DFT results

rhombohedral Hg1 O6 Rb2 Te2 in R-3m | DFT-HSE06 | computed band-gap energy 3.74 eV
tetragonal Ir4 Tc1 in I4/m | revTPSS | computed band-gap energy 0.00 eV
hexagonal Bi2 Mn2 O1 Ra2 in P6₃/mmc | DFT-HSE06 | computed band-gap energy 1.29 eV
orthorhombic O5 Sc2 Ti1 in Cmc2₁ | r2SCANh | computed band-gap energy 4.68 eV
monoclinic As1 Ge1 P1 Zn1 in Cc | DD-r2SCANH with spin-orbit coupling | computed band-gap energy 1.51 eV
Li2CeN2 in P-3m1 | DFT-HSE06 | computed band-gap energy 2.71 eV
orthorhombic Cd1 Mg2 S5 Zn2 in Imm2 | an optimally tuned hybrid with spin-orbit coupling | computed band-gap energy 3.90 eV
tetragonal Li2 Mg1 O4 Ti1 in I-4m2 | DFT-HSE06 | computed band-gap energy 3.55 eV
rhombohedral Br3 Li1 Sn1 in R3c | G0W0 with spin-orbit coupling | computed band-gap energy 4.77 eV
orthorhombic As1 Mg2 N3 in Cmc2₁, start: r²SCAN | GW (G0W0 from r2SCAN) | computed band-gap energy 4.73 eV
hexagonal Na1 Nb1 S2 in P6₃/mmc | DD-RSH-CAM with spin-orbit coupling | computed band-gap energy 1.15 eV
CsErO2 in P63/mmc | DFT-HSE06 (remark: 4f levels left out) | computed band-gap energy 4.16 eV
CaSn2O5 in Pbam | DFT-HSE06 | computed band-gap energy 3.92 eV
cubic Al1 As4 In3 in P-43m | DFT-HSE06 | computed band-gap energy 0.96 eV
orthorhombic Ac2 Ge1 O5 in Pnma | DFT-HSE06 | computed band-gap energy 5.09 eV
monoclinic H2 O8 Se2 Zn1 in P2₁/c | DFT-HSE06 | computed band-gap energy 5.22 eV
orthorhombic Mg1 O6 Ta2 in Pnma | G0W0 with spin-orbit coupling | computed band-gap energy 5.47 eV; vs measured: Mg1 O6 Ta2 (P42/mnm): band gap = 4.28 eV (absorption edge in optical transmission)
Ga4SnSb2Se in I-42m | G0W0 with spin-orbit coupling | computed band-gap energy 0.38 eV
tetragonal Al2 Ge1 N4 Zn1 in I-42m | an optimally tuned hybrid with spin-orbit coupling | computed band-gap energy 4.67 eV
Ag2HgGeS4 in Pc | DFT-HSE06 | computed band-gap energy 1.53 eV
Ag4Se5S in Pmmn | DFT-r2SCAN | computed band-gap energy 0.00 eV
Ge3N4 in P31c | DFT-HSE06 | computed band-gap energy 3.80 eV
wolframite-type ScNbO4 in P2/c | DD-r2SCANH with spin-orbit coupling | computed band-gap energy 5.79 eV; vs measured: optical gap = 4.8 eV (from a fit with excitons, not a Tauc plot, at room temperature, by diffuse reflectance, on a powder)
tetragonal Ca1 O9 Ti4 in P4/n | DFT-HSE06 | computed band-gap energy 4.20 eV